At the PBEsol level, KCuCl2 [I-42d, No. 122] (ε_biax = -0.75% in the (001) plane) shows a calculated energy gap of 1.41 eV.
At the r2SCAN+rVV10 level, MnGa [Cmcm, No. 63] (shear strain of +2.4% between the [100] and [010] directions) shows a calculated energy gap of 0.00 eV.
According to HSE06, Mg6SnPbNF [F-43m, No. 216] has a calculated energy gap of 0.00 eV.
At the HSE06 level, Zr3V2Zn [P4/mmm, No. 123] (remark: not the ground state; doubtful: it relaxed to a cell whose proportions differ from the given one's by over 8%) shows a calculated energy gap of 0.00 eV.
According to rVV10, HfPt2Se5Te [Cm, No. 8] has a calculated energy gap of 0.24 eV.
At the r2SCAN+D4+SOC level, BaZnSi3 [I-4m2, No. 119] (cell parameters taken from BaZnAl3) shows a calculated energy gap of 0.00 eV.
At the PBEsol level, Cs4SeS5 [Cm, No. 8] (cell parameters taken from Fr4SeS5) shows a calculated energy gap of 1.20 eV.
According to r2SCAN, Ga5AlP4As2 [P3m1, No. 156] has a calculated energy gap of 0.72 eV.
According to HSE06, Cu2MnSiS3Te [Cm, No. 8] (remark: not the ground state) has a calculated energy gap of 2.04 eV.
According to HSE06, MgInBr2Cl [P4/mmm, No. 123] has a calculated energy gap of 3.55 eV.
At the r2SCAN+D3(BJ) level, BCl [P42/nmc, No. 137] (under an applied pressure of 2 GPa) shows a calculated energy gap of 3.00 eV.
According to SCAN, CoRh2Au [I-4m2, No. 119] has a calculated energy gap of 0.00 eV.
According to r2SCAN, Sr2TaNbO7 [Cm, No. 8] ((001) biaxial strain, ε_∥ = -4.5%, ε_⊥ = 0) has a calculated energy gap of 4.79 eV.
At the PBEsol+D3 level, NaTlS2 [R-3m, No. 166] shows a calculated energy gap of 0.76 eV.
At the rev-vdW-DF2 level, LuY3Ag2 [P4/mmm, No. 123] shows a calculated energy gap of 0.00 eV.
At the HSE06 level, B3As2Sb [I-4m2, No. 119] (ε_biax = -1% in the (001) plane) shows a calculated energy gap of 1.40 eV.
At the HSE06 level, LiZn2ScSe4 [I-42m, No. 121] (under an applied pressure of 1.5 GPa) shows a calculated energy gap of 3.27 eV.
According to LDA, In2GaAlSe4 [C2, No. 5] has a calculated energy gap of 0.72 eV.
According to HSE06, Ba2AlNbO6 [Fm-3m, No. 225] has a calculated energy gap of 4.60 eV.
According to evGW0@r2SCAN, ZnCdGa4O8 [C2/m] (+3.6% shear strain between [001] and [010]) has a calculated energy gap of 2.93 eV.
According to r2SCAN, C11b Cr2Al [I4/mmm] (-2% uniaxial strain along [100]) has a calculated energy gap of 0.00 eV.
According to HISS, RbErTe2 [R-3m, No. 166] (cell parameters taken from KErTe2) (remark: doubtful) has a calculated energy gap of 2.26 eV.
At the HISS level, Rh2ZnAl [Fm-3m, No. 225] (-1% [001] uniaxial strain) shows a calculated energy gap of 0.00 eV.
At the rVV10 level, Ti3MoS2Se6 [Pmm2, No. 25] shows a calculated energy gap of 0.00 eV.
At the HSE06 level, Mg3Mn3Se4Te2 [P3m1] (remark: not the ground state) shows a calculated energy gap of 1.42 eV.
At the HSE06 level, SrPtO3 [P6322] shows a calculated energy gap of 3.72 eV.
At the HSE06 level, Cd4Zn3S6Se [R3m, No. 160] (under an applied pressure of 3 GPa) shows a calculated energy gap of 1.82 eV.
According to r2SCAN+SOC, Au2AgNiIn2 [C2, No. 5] (ε_biax = +1% in the (010) plane) has a calculated energy gap of 0.00 eV.
As measured, LaSe2 (P21/c) has a band gap of 1.06 eV (film, optical transmission). At the r2SCAN level, LaSe2 [Immm, No. 71] shows a calculated energy gap of 1.35 eV.
At the r2SCANh level, Hg6STe5 [C222, No. 21] (remark: doubtful: the k-points may have missed a band edge, or a crossing of bands) shows a calculated energy gap of 0.16 eV.
According to optB88-vdW, WRu2Ir [Cmcm, No. 63] has a calculated energy gap of 0.00 eV.
At the HSEsol level, Sr2CaB2O6 [C2/m] shows a calculated energy gap of 5.53 eV.